Calculated properties

compound	symmetry	observed	functional	mean atomic volume [Å^3/atom]
V4CNS2	No. 164	-	DFT (r2SCAN)	12
Ni5ZnAl2	No. 139	-	DFT (r2SCAN)	11
Rb2ZnSnTe4	No. 121	-	r²SCAN+rVV10	35
Fe2Co5	No. 166	-	DFT (r2SCAN)	11
Sc5Ir4Ag	No. 123	-	DFT (r2SCAN)	17
ScHf7Zr2	No. 65	-	DFT (r2SCAN)	23
Zr5Cr	No. 12	-	DFT (r2SCAN)	22
Ag3Zn3Al	P63/m	-	DFT (r2SCAN)	16
Sc6GeAs3S2	No. 12	-	DFT (r2SCAN)	20
clinopyroxene LiCrGe2O6	No. 14	volume = 10.79 Å³/atom (295 K, diffraction)	r²SCAN+U	11
SrCoSb2	No. 11	-	r²SCAN+rVV10	26
YPt9Al2	No. 123	-	DFT (r2SCAN)	16
Ba12InSi5	No. 71	-	DFT (r2SCAN)	42
Zr2PdPtGa2	No. 187	-	DFT (r2SCAN)	17
YZr2Ir2In3	Amm2	-	DFT (r2SCAN)	21
Sc4CoPd2Zn	No. 166	-	DFT (r2SCAN)	18
Ra3SeO6	No. 148	-	DFT (r2SCAN)	17
Ra3ZnNb2O9	No. 164	-	DFT (r2SCAN)	14
AgZnF4	No. 14	-	DFT (r2SCAN)	13
PbIn2GaBr5	No. 36	-	r²SCAN+rVV10	32
La3Mg3PdPt2	P-62m	-	DFT (r2SCAN)	24
Ba4ZnGa	No. 123	-	r²SCAN+rVV10	43
HfTi2Ni9	P4/mmm	-	DFT (r2SCAN)	12
CaMgTe2	No. 59	-	r²SCAN+rVV10	29
La3Pd8Au	R3m	-	DFT (r2SCAN)	19
W2MoSe4S2	No. 156	-	r²SCAN+rVV10	20
Nb2W4Mo3	P-3m1	-	DFT (r2SCAN)	16
ZnGa3Al4	No. 53	-	DFT (r2SCAN)	16
Ba5Pd2O9	No. 150	-	DFT (r2SCAN)	17
CaNiCu2	No. 166	-	DFT (r2SCAN)	17
Ba11Sb10	Immm	volume = 38.60 Å³/atom (diffraction)	r²SCAN+rVV10	39
GaPaF6	Fm-3m	-	DFT (r2SCAN)	26